Computed values

Task: estimate the Stillinger-Weber (force field) result for CdHg5Te6 (space group P3m1) (-0.8% uniaxial strain along [0001]).
Answer: energy relative to the unstrained cell 0.326 meV/atom and uniaxial stress, positive in tension -0.399 GPa

Task: estimate the PET-OMat-S+D3(BJ) (machine-learned potential) result for CuPt-ordered InAlP2 (space group R3m).
Answer: volume 23 Å³/atom

Task: estimate the r2SCAN result for Sc4TiO8 (space group C2/m) (+0.75% equibiaxial strain in (010)).
Answer: volume 12 Å³/atom

Q: What does HSE06 give for W3Ti (space group Ama2)?
A: The calculated band gap is 0.0 eV.

Task: estimate the optB86b-vdW result for Ba2FeO3 (space group Immm).
Answer: density of states within about 0.2 eV of the Fermi level 0.351 states/eV per atom, spin polarisation near the Fermi level -67.29 % and largest spin moment on one atom 2.392 μB

Q: What does HSE06 give for BaTaO3 (space group Pm-3m) (at the lattice parameters of BaScO3)?
A: The calculated band gap is 0.0 eV.

Task: estimate the PET-MAD-S 1.6 (machine-learned potential) result for TaNbV2C3 (space group R3m) (remark: without LO-TO splitting).
Answer: highest zone-center phonon 705 cm-1

Q: What does PBEsol give for Hf3MoRu2 (space group P4/mmm)?
A: The density of states within about 0.2 eV of the Fermi level is 0.655 states/eV per atom, the shear modulus (Hill average) is 87.48 GPa, the Young's modulus (Hill average) is 228.9 GPa, the elastic constant C11 is 330.3 GPa, the elastic constant C12 is 148.3 GPa and the elastic constant C13 is 123.8 GPa.

Task: estimate the SevenNet-l3i5 (machine-learned potential) result for Cs5H4F (space group R-3m).
Answer: volume 33 Å³/atom

Q: What does LDA give for Al3As2Bi (space group P3m1) (remark: doubtful: the gap is so narrow that the bands may be crossed or inverted)?
A: The calculated smallest direct gap is 0.028 eV.

Task: estimate the PBEsol result for Ca4AsBiO (space group I4mm) (remark: without LO-TO splitting).
Answer: highest zone-center phonon 360 cm-1

Q: What does DD-RSH-CAM give for Ba2AlInO5 (space group Fmm2)?
A: The calculated band gap is 4.7 eV.

Q: What does r2SCAN+rVV10 give for Mg4SnSe2Te3 (space group R3m) (+2% equibiaxial strain in (0001))?
A: The volume is 26 Å³/atom.

Q: What does r2SCAN give for Zr3TiN4O2 (space group Cm) (remark: doubtful)?
A: The hole mass (harmonic mean over directions) is 2.074 m_e.

Q: What does PBEsol give for Zr2RuSi2 (space group Immm) ([001] axis strained uniaxially by -0.5%) (remark: without LO-TO splitting)?
A: The highest zone-center phonon is 444 cm-1.

Q: What does HSE06 give for magnesium hexafluorostannate (MgSnF6) (space group P312)?
A: The electron effective mass is 0.61 m_e.

Q: What does LDA give for Sn2Zn2Se3Te (space group Cm)?
A: The calculated smallest direct gap is 0.522 eV.

Q: What does r2SCAN+SOC give for ZrRh2Cu (space group P4/mmm)?
A: The formation energy is -0.7 eV/atom.

Task: estimate the r2SCAN result for rock salt indium(III) arsenide ([110] axis strained uniaxially by -1.5%).
Answer: density 6.909 g/cm³, mean distance to the nearest neighbour 2.831 Å, shortest distance from As to its first shell of neighbours 2.831 Å, longest distance from As to its first shell of neighbours 2.845 Å and mean transverse strain 0.447 %
Experimentally, unstrained InAs (cubic, F-43m) has a density of 5.67 g/cm³ (298 K).

Q: What does r2SCAN give for CaCdSn2P4 (space group I-4)?
A: The calculated smallest direct gap is 1.124 eV.

Q: What does PBEsol+DMFT give for Mo2Al3 (space group Fdd2)?
A: The largest lasting moment of a d shell in the paramagnet is 0.202 μB, the largest instantaneous moment of a d shell is 1.780 μB and the mass enhancement of the quasiparticles is 1.167.

Task: estimate the B3PW91 result for GeSi2 (space group P-3m1) (at 1 GPa).
Answer: calculated band gap 1.6 eV

Q: What does PET-MAD-S 1.6 (machine-learned potential) give for La3Au3SbAs2H3 (space group R3)?
A: The formation energy is -0.8 eV/atom.

Q: What does PET-OMAD-S (machine-learned potential) give for SnSiGe5C (space group Cm)?
A: The formation energy is 0.3 eV/atom.

Q: What does OFR2 give for GaAl3N4 (space group P-4m2) (-3.6% equibiaxial strain in (001))?
A: The volume is 10 Å³/atom.

Q: What does PBEsol give for bismuth(III) phosphate (BiPO4) (space group I4_1/a)?
A: The volume is 12 Å³/atom.
In the lab, BiPO4 (P21/m) shows a volume of 13.44 Å³/atom (diffraction).

Q: What does PBEsol give for Ti2Pt2GaSb (space group I-42d)?
A: The lowest optical phonon at the zone centre (negative if imaginary) is 92.69 cm⁻¹.

Q: What does r2SCAN give for AgLaF4 (space group P4/mmm)?
A: The electron effective mass is 0.57 m_e.

Q: What does PET-MAD-S 1.6+D3(BJ) (machine-learned potential) give for MgCd2ZnSe4 (space group Pmm2)?
A: The volume is 26 Å³/atom.

Q: What does rev-vdW-DF2 give for YZrCu2 (space group Fm-3m)?
A: The density of states within about 0.2 eV of the Fermi level is 1.370 states/eV per atom, the mean Fermi velocity is 2.512 10⁵ m/s and the largest spin moment on one atom is 0.000 μB.

Task: estimate the OFR2 result for Ag4TeS7 (space group P1).
Answer: electron effective mass 0.51 m_e

Task: estimate the SG4 result for Sr2Ir3Au (space group R-3m).
Answer: density of states within about 0.2 eV of the Fermi level 0.933 states/eV per atom